Compound & Symmetry & Case & experimental value & Method & Result \\
\hline
SnPt2Te6 & P-3m1 & - & - & DFT (LDA) & electronic DOS in a window of about ±0.2 eV centered on the Fermi energy 0.478 states/eV per atom \\
cubic SrTiO3 & Pm-3m & - & a = 3.906 Å, density = 5118 kg/m³ (single crystal) & DFT-PBE & lattice constant a 3.941 angstrom; crystallographic density D$_{x}$ 4.977 g/cm³; mean NN distance 2.134 angstrom \\
WMoSe$_{4}$ & Pmmn, #59 & -1% [010] uniaxial strain & - & PBE+D3(BJ) & volume per atom 20 A^3/atom \\
Sn2S3Se & P3m1 & -1.2% biaxial strain in the (0001) plane & - & PBE+D3(BJ) & volume per atom 23 A^3/atom \\
TiO$_{2}$ & P3$_{2}$21, #154 & +1.6% equibiaxial strain in (0001), other strain components zero & unstrained TiO2 (anatase, I41/amd): smallest direct gap = 3.5 eV & PBE0 & calculated E$_{g}$ (direct) 5.708 eV \\
SnSi$_{5}$ & P3m1, #156 & at the lattice parameters of GeSi$_{5}$ & - & DFT (LDA) & G$_{H}$ 48.84 GPa; E$_{VRH}$ 128.2 GPa; single-crystal elastic constant C11 179.2 GPa; single-crystal elastic constant C12 88.97 GPa; single-crystal elastic constant C13 69.18 GPa; single-crystal elastic constant C33 211.0 GPa \\
GeSiO$_{4}$ & P2$_{1}$/c, #14 & - & - & PET-MAD-S 1.6 (machine-learned potential) & volume per atom 9 A^3/atom \\
Na$_{5}$InSe$_{2}$S$_{2}$ & P2$_{1}$, #4 & - & - & PET-OMat-S (machine-learned potential) & ΔH$_{f}$ -1.0 eV per atom \\
HfPN$_{3}$ & Amm2, #38 & - & - & vdW-DF-cx & lowest q = 0 optical phonon frequency ν$_{opt}$ (minus sign if imaginary) -69.22 cm^-1 \\
InGa$_{3}$Al$_{2}$N$_{6}$ & P$\bar{4}$m2, #115 & +3% equibiaxial strain in (001), other strain components zero & - & DFT-r2SCAN & calculated band gap 1.5 eV \\
HfTiNbN$_{3}$ & P3m1, #156 & -2.4% equibiaxial strain in (0001), other strain components zero & - & optB88-vdW & electronic DOS in a window of about ±0.2 eV centered on the Fermi energy 0.395 states/eV per atom; E(ε) − E(0) 25.50 meV per atom; mean in-plane normal stress in the tension-positive convention -16.65 GPa \\
SnSi3 & Fmm2 & +3% uniaxial strain along [001] & - & PET-MAD-S 1.6 (machine-learned potential) & lowest q = 0 optical phonon frequency ν$_{opt}$ (minus sign if imaginary) 113.8 cm^-1 \\
Li$_{3}$AuBr$_{4}$ & I4/mmm, #139 & - & - & DFT-PBEsol & electronic DOS in a window of about ±0.2 eV centered on the Fermi energy 0.089 states/eV per atom \\
MgPb2S2Se & Imm2 & +0.5% biaxial strain in the (100) plane & - & DFT-PBE & volume per atom 25 A^3/atom \\
Ga$_{2}$O$_{3}$ & R3m, #160 & - & Ga2O3 (C2/m): volume = 10.44 Å³/atom (273 K, diffraction) & AM05 & volume per atom 10 A^3/atom \\
Mn3Ir & P63/mmc & - & Mn3Ir (L12 (AuCu3 type), Pm-3m): density = 11070 kg/m³ & DFT-PBEsol & lattice constant a 5.107 angstrom; c 3.996 angstrom; crystallographic density D$_{x}$ 13.14 g/cm³; mean NN distance 2.435 angstrom; minimum distance from Mn to its nearest neighbors 2.401 angstrom; maximum first-shell bond length around manganese 2.706 angstrom \\